DFT results

Calculations on BiO<sub>4</sub>Y in I4<sub>1</sub>/amd, no. 141 with r²SCAN yield a calculated maximum gap around the Fermi energy of 2.131 eV.

With WC, we obtain for As<sub>2</sub>Ga<sub>2</sub>InP in Cm, no. 8 a calculated maximum gap around the Fermi energy of 0.474 eV and a calculated E<sub>gap</sub> (HOMO-LUMO) of 0.474 eV.

Calculations on TaNbO5 in P2/m with HSEsol yield a calculated maximum gap around the Fermi energy of 3.151 eV and a calculated E<sub>gap</sub> (HOMO-LUMO) of 3.151 eV.

Calculations on a Na substitutional on Ag (Na<sub>Ag</sub>) in tetragonal AgGaS<sub>2</sub> (1 in 8) with LDA yield a calculated maximum gap around the Fermi energy of 0.980 eV and a calculated E<sub>gap</sub> (HOMO-LUMO) of 0.980 eV. Measurements on undoped AgGaS2 (I-42d) find a band gap of 2.58 eV.